Calculated properties

- PbCl2-type BaCl2: HSE06 hybrid DFT calculated smallest direct band-gap energy E_g,dir 6.34 eV
- defect chalcopyrite Al2Te4Zn, carriers: electrons: HSE06 with spin-orbit coupling where it matters effective mass of electrons 0.42 m_e
- Au3AsSe3 in R3c: r²SCAN, of the electrons alone, at long wavelengths linear birefringence 0.122, index of refraction (n) 3.321
- monoclinic CdO6Si2Zn in C2/c: G₀W₀@r²SCAN, before the exciton calculated G0W0 band gap without excitonic effects 5.64 eV
- Cr2Se2BrCl in Pmm2: r²SCAN+rVV10 electron density-of-states effective mass 2.14 m_e, minimum directional electron effective mass 0.21 m_e, m*_e along the heaviest axis 12.38 m_e, energy separation to the next conduction band at the CBM 0.21 eV, valence-band DOS effective mass 0.83 m_e, m_h* along the lightest direction 0.22 m_e
- rhombohedral Pb3SnTe4 in R-3m: r²SCAN+rVV10 volume 33.6 Å3/atom
- trigonal In10MoS2 in P3m1: r²SCAN+rVV10 ΔE_f -0.21 eV atom⁻¹
- Nd2Ti2O5S2 in I4/mmm: DFT (PBEsol) Hubbard-I f-to-conduction-band excitation energy 6.2 eV
- tetragonal Al4GaO20Sb5 in I4_1md: r2SCAN meta-GGA electron density-of-states effective mass 0.31 m_e, minimum directional electron effective mass 0.29 m_e, m*_e along the heaviest axis 0.34 m_e, energy separation to the next conduction band at the CBM 1.44 eV, valence-band DOS effective mass 1.47 m_e, m_h* along the lightest direction 1.35 m_e
- trigonal AuGeHSr in P3m1: anisotropic Eliashberg theory in PBEsol T_c obtained by solving the anisotropic Eliashberg equations 0.3 K
- delafossite AgFeO2 in R-3m: HSE06 hybrid DFT calculated bandgap 2.37 eV [observed: optical gap = 1.82 eV (3-layer polytype, powder, diffuse reflectance)]
- tetragonal AgBr5Cl4 in I-4: r²SCAN+rVV10 ΔE_f -0.17 eV atom⁻¹
- Nb4C3H in Pm-3m: r2SCAN meta-GGA D_calc 7.70 g/cm^3, energy above the convex hull of competing phases 91 meV/atom, cohesive energy E_c 6.90 eV atom⁻¹, D(E_F) 0.32 per eV per atom
- tetragonal GePoTi in P4/nmm: rev-vdW-DF2 ΔE_f -0.43 eV atom⁻¹
- PON in P1: r2SCAN meta-GGA total magnetic moment per atom 0.00 μB/atom
- hexagonal H3Pt3Y in P6_3/mmc: r2SCAN meta-GGA ΔE_f -0.50 eV atom⁻¹
- hexagonal Hg2NaPb2Sr in P-6m2: DFT (PBE) volume 30.3 Å3/atom
- InNTi2 MAX phase: r2SCAN meta-GGA volume 14.4 Å3/atom
- orthorhombic GaSnSr2 in Amm2: r²SCAN+rVV10, from the Fermi surface mean plasma frequency 2.18 eV
- Na2CdZnP2 in Pmmn: a calculation of effective masses (r²SCAN on HSE06's structure, without spin-orbit coupling) direction-averaged hole mass 0.27 m_e, electron density-of-states effective mass 0.14 m_e, minimum directional electron effective mass 0.09 m_e, m*_e along the heaviest axis 0.33 m_e, energy separation to the next conduction band at the CBM 0.44 eV, valence-band DOS effective mass 0.62 m_e
- Y3Ru4Zn2Sn5 in Immm: r2SCAN meta-GGA lowest optical phonon frequency ω_opt(Γ) 63 cm^-1, highest zone-centre vibrational wavenumber excluding the longitudinal-optical (LO) shift 237 cm^-1
- RbGeAsI6 in R3: HSE06 hybrid DFT calculated smallest direct band-gap energy E_g,dir 1.56 eV, calculated band gap including spin-orbit coupling 1.43 eV
- orthorhombic Ag2O4Se in Fddd: HSE06 hybrid DFT calculated smallest direct band-gap energy E_g,dir 2.54 eV, D_calc 5.55 g/cm^3, energy above the convex hull of competing phases -67 meV/atom
- LiMo6S8 in R-3: DFT (PBEsol) volume 17.6 Å3/atom
- Rb2MgSiSe4 in Fddd: r²SCAN+rVV10 maximum n⁷p²/(ρv) for Brillouin scattering 659 10⁻⁹ m² s/kg, pressure coefficient of the mean refractive index 49.07 10⁻³ per GPa, max. stress optical coefficient (SOC) 16.58 per TPa, highest AO figure of merit for longitudinal acoustic waves 66.79 10⁻¹⁵ s³/kg
- tetragonal SSiTh in I4/mmm: r²SCAN+rVV10 calculated bandgap 0.00 eV
- rhombohedral CsLuS2 in R-3m: r2SCAN meta-GGA ΔE_f -2.08 eV atom⁻¹
- K2LiAsF6 in Fm-3m: r2SCAN meta-GGA volume 13.7 Å3/atom
- rhombohedral PSSc2 in R-3m: r²SCAN+rVV10 volume 18.1 Å3/atom
- Ba2Sr2As2O in I4/mmm: r2SCAN meta-GGA volume 29.7 Å3/atom
- hexagonal Br3NaSn in P6_3: r²SCAN+rVV10 d_h 134.3 pC/N, minimum principal piezoelectric strain coefficient for a field along the polar axis 27.5 pC/N, maximum shear piezoelectric coefficient 36.6 pC/N, maximum thickness-shear electromechanical coupling coefficient k² 7.0 %
- Rh2CuSb in I4/mmm: r²SCAN+rVV10 calculated bandgap 0.00 eV